First-principles data

## Au₃CuMg in C2/c, monoclinic, neutral magnesium vacancy (V(Mg)), 30-atom cell
PBEsol results
density of states within about 0.4 eV of the Fermi energy: 0.305 states/eV per atom

## WTiMo2S8 in Pmm2, neutral Mo interstitial, 24-atom cell
OFR2 results
remark: doubtful: the cells may differ in a second way, such as a distortion that only some of them made, so their differences needn't come from the stated change
density of states within about 0.4 eV of the Fermi energy: 0.323 states/eV per atom

## AuGa₃Sc₂ in P3m1, trigonal, neutral scandium antisite on the gold site (Sc(Au)), 36-atom cell
r2SCAN+SOC results
density of states within about 0.4 eV of the Fermi energy: 0.370 states/eV per atom

## La2Rh3NiAs4 in P-4m2
HSE06 results
density of states within about 0.4 eV of the Fermi energy: 0.449 states/eV per atom

## ZrTa2Ir2Ga2 in R-3m, neutral Ir-on-Ta antisite, 28-atom cell
MS0 results
density of states within about 0.4 eV of the Fermi energy: 0.444 states/eV per atom

## Al₃CoTa₂ in P6₃/mmc, hexagonal, neutral interstitial oxygen atom (Oᵢ), 36-atom cell
r2SCAN results
density of states within about 0.4 eV of the Fermi energy: 0.605 states/eV per atom

## L12 Ag₃In, lutetium incorporated on the silver sublattice (Lu(Ag)), 1 in 24
r2SCAN-L results
remark: doubtful
density of states within about 0.4 eV of the Fermi energy: 0.332 states/eV per atom

## Ca₃MgPd₈ in Cm, monoclinic
optB88-vdW results
density of states within about 0.4 eV of the Fermi energy: 0.534 states/eV per atom

## MgSc₃Se₈Y₃ in R3̄m, rhombohedral
r2SCAN+D3(BJ)-ATM results
density of states within about 0.4 eV of the Fermi energy: 0.296 states/eV per atom

## beta-LiSn in I41/amd, neutral Sn vacancy (site 2 of 2), 24-atom cell
HSEsol results
density of states within about 0.4 eV of the Fermi energy: 0.235 states/eV per atom

## Cu₂Pt₃ in P3̄m1, trigonal
HSE06 results
density of states within about 0.4 eV of the Fermi energy: 0.483 states/eV per atom

## L12 TiAl3 in Pm-3m, Pb substituting for Al, 1 in 24
TM results
density of states within about 0.4 eV of the Fermi energy: 0.575 states/eV per atom

## ScPd2Ni in P4/mmm, neutral Ni-on-Sc antisite, 32-atom cell
HSE06 results
remark: doubtful: the cells may be in different spin or electronic states, so their differences needn't come from the stated change
density of states within about 0.4 eV of the Fermi energy: 0.221 states/eV per atom
spin polarization ratio near the Fermi energy: -32.78 %
cell spin magnetic moment: 7.503 μ_B
largest atomic spin magnetic moment: 1.091 μ_B

## MoS₃SeTa in P3̄m1, trigonal, neutral sulfur vacancy (V(S)) (site 1 of 3), 36-atom cell
r2SCAN+rVV10 results
density of states within about 0.4 eV of the Fermi energy: 0.401 states/eV per atom

## NbW3Mo8 in Cmmm
PBEsol results
density of states within about 0.4 eV of the Fermi energy: 0.569 states/eV per atom

## TiPdGe in P31m, Mn substituting for Ti, 1 in 9
PBEsol results
density of states within about 0.4 eV of the Fermi energy: 0.660 states/eV per atom
spin polarization ratio near the Fermi energy: 3.35 %
cell spin magnetic moment: 3.02 μ_B
largest atomic spin magnetic moment: 3.542 μ_B

## C₂TaTi in R3̄m, rhombohedral, manganese incorporated on the tantalum sublattice (Mn(Ta)) (site 1 of 2), 25% Mn
SCAN+rVV10 results
density of states within about 0.4 eV of the Fermi energy: 0.243 states/eV per atom
spin polarization ratio near the Fermi energy: -10.12 %
cell spin magnetic moment: 2.42 μ_B
largest atomic spin magnetic moment: 2.537 μ_B

## 1T-zirconium ditelluride, molybdenum incorporated on the zirconium sublattice (Mo(Zr)), 1 in 9
HSE06 results
density of states within about 0.4 eV of the Fermi energy: 0.175 states/eV per atom
spin polarization ratio near the Fermi energy: 18.62 %
cell spin magnetic moment: 2.827 μ_B
largest atomic spin magnetic moment: 2.357 μ_B

## NiPd₂Zn in P4/mmm, tetragonal
HSE06 results
density of states within about 0.4 eV of the Fermi energy: 0.475 states/eV per atom

## Ba3CaRu4O12 in Amm2
PBEsol results
density of states within about 0.4 eV of the Fermi energy: 0.575 states/eV per atom
spin polarization ratio near the Fermi energy: -8.97 %
ΔH_mix relative to CaRuO₃ (Pnma) and BaRuO₃ (Pnma): 28.03 meV per atom

## Co₆NbTi in Fm3̄m, cubic, neutral cobalt vacancy (V(Co)), 32-atom cell
r2SCAN results
density of states within about 0.4 eV of the Fermi energy: 0.728 states/eV per atom
spin polarization ratio near the Fermi energy: -77.33 %
cell spin magnetic moment: 17.78 μ_B
largest atomic spin magnetic moment: 1.511 μ_B

## tungsten (W), gadolinium at a substitutional site (Gd(W)), 1 in 32
r2SCAN results
remark: doubtful
density of states within about 0.4 eV of the Fermi energy: 0.386 states/eV per atom

## beta-cobalt
r2SCAN results
density of states within about 0.4 eV of the Fermi energy: 0.756 states/eV per atom
spin polarization ratio near the Fermi energy: -62.51 %
largest atomic spin magnetic moment: 1.851 μ_B
measured: Co (cubic close-packed (fcc), nanocrystalline, Fm-3m): ordered moment 1.8 μB (film, 21.6 nm, for Co, 300 K, SQUID magnetometry)

## Al₇Rh₂Ru₅ in P2/m, monoclinic, copper incorporated on the ruthenium sublattice (Cu(Ru)) (site 2 of 3), 1 in 10
PBEsol results
density of states within about 0.4 eV of the Fermi energy: 0.528 states/eV per atom

## Ag₃Au₈In₂ in Cmmm, orthorhombic
BEEF-vdW results
remark: doubtful
density of states within about 0.4 eV of the Fermi energy: 0.318 states/eV per atom

## Si₃TiWZr₃ in P6̄c2, hexagonal
r2SCAN+SOC results
density of states within about 0.4 eV of the Fermi energy: 0.552 states/eV per atom

## AmBi in R3̄m, rhombohedral
LDA results
density of states within about 0.4 eV of the Fermi energy: 2.266 states/eV per atom
largest atomic spin magnetic moment: 6.252 μ_B

## Pt₅SbSr in P1̄, triclinic, neutral strontium vacancy (V(Sr)) (18-fold site), 42-atom cell
r2SCAN+SOC results
density of states within about 0.4 eV of the Fermi energy: 0.613 states/eV per atom

## Co4Pt5Ni in P4/mmm
LDA results
density of states within about 0.4 eV of the Fermi energy: 1.340 states/eV per atom
spin polarization ratio near the Fermi energy: -43.19 %
largest atomic spin magnetic moment: 1.814 μ_B

## Fe₁₂Sc in I4/mmm, tetragonal
r2SCAN results
density of states within about 0.4 eV of the Fermi energy: 0.618 states/eV per atom
spin polarization ratio near the Fermi energy: -22.69 %
largest atomic spin magnetic moment: 2.670 μ_B

## CaCuLaPd in F4̄3m, cubic
HSE06 results
density of states within about 0.4 eV of the Fermi energy: 0.540 states/eV per atom

## CoHfSi in Pnma, orthorhombic, niobium incorporated on the hafnium sublattice (Nb(Hf)), 1 in 8
HSE06 results
density of states within about 0.4 eV of the Fermi energy: 0.451 states/eV per atom